First-principles data

ordered Ga0.6Al0.4N (I-4m2, no. 119) was studied in WC, where its calculated direct gap E_g,dir equals 2.345 eV. In experiments on Ga0.6Al0.4N (alloy, wurtzite, P63mc), the band gap is 4.22 eV (film, 295 K, optical transmission).
Within HSE06@PBE, a nanosheet of SnGeSSe (uniaxial strain of +1% parallel to the shortest primitive vector) is found to have a calculated direct gap E_g,dir of 1.542 eV.
tetragonal PbTiO3 (P4mm, no. 99) was studied in PBE0, where its calculated direct gap E_g,dir equals 4.290 eV.
Within HSE06, SrMgCl4 (P4/mmm, no. 123) is found to have a calculated direct gap E_g,dir of 4.467 eV.